Formula	Symmetry	Functional	E_f [eV atom⁻¹]	measured
3R-CaSi2	-	rev-vdW-DF2	-0.42	CaSi2 (C12, R-3m): formation enthalpy -151 kJ/mol (298 K)
LiCdCl3	Pnma, no. 62	r²SCAN+rVV10	-1.62	-
LaYMg6	R-3m, no. 166	r2SCAN meta-GGA	-0.12	-
Zn2TeS	I-42d, no. 122	HSE06 hybrid DFT	-0.76	-
Mg2HgS3	Fdd2, no. 43	r2SCAN meta-GGA	-1.16	-
Pa5Zn	C2/m, no. 12	r2SCAN meta-GGA	-0.01	-
Ga3SiCN3	P3m1	r2SCAN meta-GGA	-0.55	-
alpha2-Ti3Al	-	DFT (PBEsol)	-0.28	formation enthalpy -23.5 kcal/mol, or -0.255 eV/atom (298 K)
LaNbSi3	I4mm, no. 107	r2SCAN meta-GGA	-0.27	-
La3AgO	Cmcm, no. 63	r²SCAN+rVV10	-1.32	-
Ti4C3	C2/m, no. 12	r2SCAN meta-GGA	-0.83	-
MgAg5	P-62m, no. 189	r2SCAN meta-GGA	-0.08	-
half-Heusler FeTiTe	-	r2SCAN meta-GGA	-0.41	-
Ti3NbMn3	P-6m2	r2SCAN meta-GGA	-0.07	-
BaSr2O3	P-3m1, no. 164	HSE06 hybrid DFT	-2.67	-
BaAg3Al2	Cmcm, no. 63	r²SCAN+rVV10	-0.28	-
BaGe7P12	R-3, no. 148	r²SCAN+rVV10	-0.22	-
Al2Si	Fm-3m	r2SCAN meta-GGA	0.25	-
α-CuVO3	R-3	r2SCAN meta-GGA	-1.86	-
Pb2BiTe2Se2	C2/m	r²SCAN+rVV10	-0.38	-
MnP-type PtGe	-	r²SCAN+rVV10	-0.47	formation enthalpy -91 kJ/mol (by direct synthesis calorimetry)
Pd4Au3	C2/m, no. 12	r2SCAN meta-GGA	-0.09	-
Sc10In3Te3	P-62m, no. 189	r²SCAN+rVV10	-0.76	-
TlErS2	R-3m, no. 166	r2SCAN meta-GGA	-1.74	-
Y2Fe5Ni3B2	P6mm, no. 183	r2SCAN meta-GGA	-0.29	-
Tm3Cu4Ge4	Immm, no. 71	r2SCAN meta-GGA	-0.69	-
Na2Ni3O5	P-1, no. 2	HSE06 hybrid DFT	-1.32	-
SrPtSi	P213, no. 198	r²SCAN+rVV10	-1.07	-
BaCuGa	P213, no. 198	rev-vdW-DF2	-0.34	-
Ag2Mo2O7	P-1, no. 2	r²SCAN+rVV10	-1.62	-
Mg(BF4)F	C2/c, no. 15	r2SCAN meta-GGA	-3.40	-
In4GeS4	Pa-3, no. 205	HSE06 hybrid DFT	-0.58	-